DFT results

formula & symmetry & system & theory & remark & calculated band gap E$_{g}$ [eV] & experimental value \\
\hline
BrIrTe & No. 156 & constrained to the IrTeCl lattice & HSE06+D3(BJ) & - & 1.38 & - \\
Ge$_{2}$Mn$_{2}$Y & No. 139 & - & hybrid DFT (HSE06) & - & 0.00 & - \\
ZrTi2SnS8 & P2/m & +0.75% biaxial strain in the (001) plane & HSE06+D3(BJ) & - & 0.67 & - \\
F$_{3}$Na$_{3}$O$_{3}$W & No. 146 & [0001] axis strained uniaxially by +1.2% & DFT (PBEsol) & - & 4.55 & - \\
BaSe3 & P-421m & - & ωB97X & - & 6.64 & band gap 1.6 eV (powder, optical absorption edge) \\
Co$_{2}$FeMg$_{4}$ & No. 139 & - & PBEsol+DMFT & - & 0.00 & - \\
C$_{4}$HfSn$_{2}$Ti & No. 156 & -3% equibiaxial strain in (11$\bar{2}$0) & GW (G0W0@r2SCAN) & - & 1.75 & - \\
Cl$_{3}$Ga & No. 2 & pressurized to 1.5 GPa & HSE06+D3 & - & 5.45 & - \\
delafossite CuAlO2 & R-3m & - & DFT (PBEsol) & doubtful: it relaxed to a cell whose proportions differ from the given one's by over 8% & 1.94 & - \\
SeS & P1 & +3% biaxial strain in the (010) plane, other dimensions held & HSEsol & - & 2.39 & - \\
3R-AgInO$_{2}$ & - & -0.8% equibiaxial strain in (11$\bar{2}$0) & M08-SO & - & 4.51 & unstrained AgInO2 (R-3m): optical gap 1.9 eV (optical onset) \\
Ba2CrO4 & I4/mmm & - & AM05 & - & 0.00 & - \\
I$_{4}$K$_{2}$LiTl & No. 10 & - & DFT (r2SCAN) & - & 3.60 & - \\
ordered PbS$_{0.8}$Te$_{0.2}$ & No. 166 & -2% equibiaxial strain in (11$\bar{2}$0) & hybrid DFT (HSE06) & - & 0.62 & - \\
AuLaSe$_{2}$ & No. 58 & constrained to the LaAuS$_{2}$ lattice & hybrid DFT (HSE06) & - & 1.92 & - \\
BaMgO$_{2}$ & No. 129 & - & DFT (LDA) & - & 2.73 & - \\
B$_{4}$HfMg & No. 191 & superlattice period 2 + 2 & HSE12s & - & 0.00 & - \\
zinc-blende ZnSe & F-43m & +2.25% uniaxial strain along [110], other dimensions held & DFT (PBEsol) & - & 1.10 & unstrained ZnSe (F-43m): band gap 2.58 eV (298 K, direct) \\
Hg$_{2}$I$_{2}$Sb & No. 2 & - & r2SCAN+D3(BJ)-ATM & - & 1.55 & - \\
Hf$_{2}$In$_{3}$Zn & No. 10 & - & r2SCAN+SOC & - & 0.00 & - \\
ZnCdSn3O8 & Cm & +1.5% uniaxial strain along [010], other dimensions held & hybrid DFT (HSE06) & - & 2.91 & - \\
KAgO2 & C2/c & - & hybrid DFT (HSE06) & - & 2.87 & - \\
Bi$_{2}$OS$_{2}$ & No. 72 & +1.5% shear deformation between [100] and [001] & hybrid DFT (HSE06) & - & 2.10 & Bi2OS2 (P4/nmm): optical gap 0.99 eV (from a Tauc plot that assumes a direct transition, at an unstated temperature, by diffuse reflectance, on a powder) \\
CdCu$_{2}$SeSiTe$_{3}$ & No. 8 & [100] axis strained uniaxially by -3% & evGW0@r2SCAN & - & 0.99 & - \\